Simulation summary

## MoN2Zr (R-3m)
PBE results
average DOS within approximately ±0.2 eV of the Fermi level: 0.544 states/eV per atom
avg. Fermi velocity vF: 4.769 10⁵ m/s

## B2Ga4N3P3 (P3m1), under 1.5 GPa
PBEsol results
average DOS within approximately ±0.4 eV of the Fermi level: 0.153 states/eV per atom

## AsGa3P2 (P3m1), (0001) plane strained biaxially by -0.8%
GLLB-SC results
reciprocal of the direction-averaged inverse hole effective mass: 0.206 mₑ

## ErMn4Cu3O12 (Im-3)
PBE+U results
lattice constant a: 7.405 angstrom

## Ge3Sn (R3m), under uniaxial strain of -0.5% in the [11-20] direction
GFN1-xTB (tight binding) results
energy relative to the unstrained structure: 0.160 meV atom⁻¹
uniaxial stress (+ tensile, − compressive): -0.347 GPa

## FeO4Rh, freestanding sheet
PBEsol results
net spin moment: 0.36 μB/atom

## Br6LiRb2Rh (P-3m1)
LDA results
calculated Eg: 1.29 eV

## HfO4Si (I-4), constrained to the GeSiO4 lattice
PBE results
calculated Eg: 5.16 eV
experiment: unstrained HfO4Si (amorphous): band gap 6.0 eV

## NbP (P-6m2)
PBEsol results
average DOS within approximately ±0.2 eV of the Fermi level: 0.251 states/eV per atom
Voigt–Reuss–Hill shear modulus: 119.2 GPa
E_VRH: 298.2 GPa
relative energy vs. the I41md polymorph: 8.74 meV atom⁻¹
Poisson's ratio (Hill): 0.251
vL (polycrystal): 7.367 km s⁻¹

## Cd7Se8Zn (P3m1)
PET-OMat-S (machine-learned potential) results
cell volume per atom: 29.1 Å3/atom

## Eu2Pd5Ge4 (Cmce)
PBE+U results
net spin moment: 1.30 μB/atom

## half-Heusler GePtTi (F-43m)
PBE results
lattice constant a: 5.986 angstrom
calculated density: 9.774 g/cm^3
average nearest-neighbour interatomic distance: 2.592 angstrom
experiment: a = 5.935 Å (powder, diffraction)

## CaCu5-type LaCo5 (P6/mmm), +0.75% biaxial strain in the (0001) plane
PBE results
net spin moment: 1.15 μB/atom
experiment: unstrained LaCo5 (CaCu5 type, P6/mmm): saturation moment per atom 1.18 μB (4.2 K)

## As2BSc (Cm), (001) plane strained biaxially by -1.5%
PBE results
calculated Eg: 0.00 eV

## AsIn2P (P-4m2), (100) plane strained biaxially by -2%
LDA results
energy relative to the unstrained structure: 8.345 meV atom⁻¹
⟨σ∥⟩ (tension positive): -2.552 GPa

## W3MoS2Te6 (Pm)
LAK results
remark: doubtful: it includes the strain energy of another functional's geometry
heat of formation: -0.25 eV atom⁻¹

## CN2Nb6 (P-3m1), -3% biaxial strain parallel to (0001), zero out-of-plane strain
r2SCAN results
remark: doubtful: the average over energy may be far from the value at the Fermi level itself, and can even change the other way
average DOS within approximately ±0.2 eV of the Fermi level: 0.411 states/eV per atom

## Sc4GaN5 (R-3m), on the lattice of Sc4InN5
PBEsol results
remark: without LO-TO splitting
ω_max(Γ): 619 cm⁻¹

## Br3Cs2Ge2I3 (Cm)
PBE+D3(BJ) results
remark: doubtful: it includes the strain energy of another functional's geometry
heat of formation: -1.25 eV atom⁻¹

## Cu2NiZn (P4/mmm), under 3 GPa
PBEsol results
ΔV/V: -1.698 %

## Y2InGaO6 (R3), at 12 GPa
r2SCAN results
cell volume per atom: 12.0 Å3/atom

## HfTe2, sheet
MACE-MPA-0 (machine-learned potential) results
average two-dimensional elastic modulus E2D: 46.62 N/m

## NbO5W (I4mm)
PBE results
heat of formation: -2.26 eV atom⁻¹

## Ba2HfO6Zr (Fm-3m), constrained to the Ba2ZrTiO6 lattice
r2SCAN results
calculated Eg: 4.11 eV